Calculated properties

Within r2SCAN+D3(BJ)-ATM, Sb incorporated on the Bi sublattice in Sr₂ZnPBi (P1̄, #2) (1 in 6) is found to have a calculated largest Eg near the Fermi energy of 0.610 eV and a calculated ε(lowest unoccupied) − ε(highest occupied) of 0.610 eV. Within HISS, NbBiBa₂O₆ (I4/m, #87) is found to have a calculated largest Eg near the Fermi energy of 3.794 eV and a calculated ε(lowest unoccupied) − ε(highest occupied) of 3.794 eV. Measurements on NbBiBa2O6 (double perovskite, R-3) find a band gap of 2.8 eV (film, 300 K, UV-vis-NIR absorption). As substituting for Po in ThOPo (P4/nmm) (1 in 8) was studied in HSE06 hybrid DFT, where its calculated largest Eg near the Fermi energy equals 0.501 eV and its calculated ε(lowest unoccupied) − ε(highest occupied) equals 0.000 eV. RbCs₃Br₄ (I4/mmm, #139) was studied in HSE06+SOC, where its calculated largest Eg near the Fermi energy equals 5.258 eV and its calculated ε(lowest unoccupied) − ε(highest occupied) equals 5.258 eV. Li substituting for Hg in Cd3HgS2Se2 (R3m) (1 in 4) was studied in rev-vdW-DF2, where its calculated largest Eg near the Fermi energy equals 0.528 eV and its calculated ε(lowest unoccupied) − ε(highest occupied) equals 0.000 eV. Within r2SCAN0, ZrMg₂O₄ (Fd3̄m, #227) is found to have a calculated largest Eg near the Fermi energy of 7.344 eV and a calculated ε(lowest unoccupied) − ε(highest occupied) of 7.344 eV. Within DD-PBE0, Bi incorporated on the Se sublattice (site 1 of 3) in Cd₃Mg₂Se₅ (I4̄m2, #119) (1 in 25) (remark: doubtful) is found to have a calculated largest Eg near the Fermi energy of 0.917 eV. Br substituting for Te (6-fold site) in Te4O9 (R-3) (1 in 8) was studied in DD-PBE0, where its calculated largest Eg near the Fermi energy equals 2.230 eV, its calculated ε(lowest unoccupied) − ε(highest occupied) equals 1.167 eV, its total magnetization of the cell equals 0.996 Bohr magnetons and its maximum local spin moment equals 0.172 Bohr magnetons. NbLiO₂ (P6₃/mmc, #194) was studied in HSE06 hybrid DFT, where its calculated largest Eg near the Fermi energy equals 2.679 eV and its calculated ε(lowest unoccupied) − ε(highest occupied) equals 2.443 eV. Within HSE06 hybrid DFT, Bi incorporated on the Te sublattice in Ag₂KFrTe₂ (P3̄m1, #164) (1 in 8) (remark: doubtful) is found to have a calculated largest Eg near the Fermi energy of 0.694 eV, a total magnetization of the cell of 0.000 Bohr magnetons and a maximum local spin moment of 0.000 Bohr magnetons. I substituting for Se (site 2 of 3) in ZnIn2SSe3 (P1) (1 in 15) was studied in HSE06 hybrid DFT, where its calculated largest Eg near the Fermi energy equals 1.952 eV and its calculated ε(lowest unoccupied) − ε(highest occupied) equals 0.000 eV. Within HSEsol, B incorporated on the Ga sublattice (next to 4 As) in Ga₂In₃P₂As₃ (Imm2, #44) (1 in 6) is found to have a calculated largest Eg near the Fermi energy of 1.041 eV and a calculated ε(lowest unoccupied) − ε(highest occupied) of 1.041 eV. Ga₇InP₂As₆ (P1, #1) was studied in HSE06 hybrid DFT, where its calculated largest Eg near the Fermi energy equals 1.219 eV and its calculated ε(lowest unoccupied) − ε(highest occupied) equals 1.219 eV. Within B1WC, GeS2 (P42/nmc) is found to have a calculated largest Eg near the Fermi energy of 2.281 eV and a calculated ε(lowest unoccupied) − ε(highest occupied) of 2.281 eV. In experiments on GeS2 (phase not stated), the band gap is 3.4 eV. HgO (P3221) was studied in HSE06+D3(BJ), where its calculated largest Eg near the Fermi energy equals 2.689 eV and its calculated ε(lowest unoccupied) − ε(highest occupied) equals 2.689 eV. In experiments on HgO (Pnma), the band gap is 1.9 eV (powder). P incorporated on the O sublattice (site 1 of 4) in Ga₄CaO₇ (C2/c, #15) (1 in 14) was studied in DD-r2SCANH (remark: doubtful: the k-mesh, or the interpolation on it, may be too coarse), where its calculated largest Eg near the Fermi energy equals 1.023 eV, its total magnetization of the cell equals 0.000 Bohr magnetons and its maximum local spin moment equals 0.000 Bohr magnetons.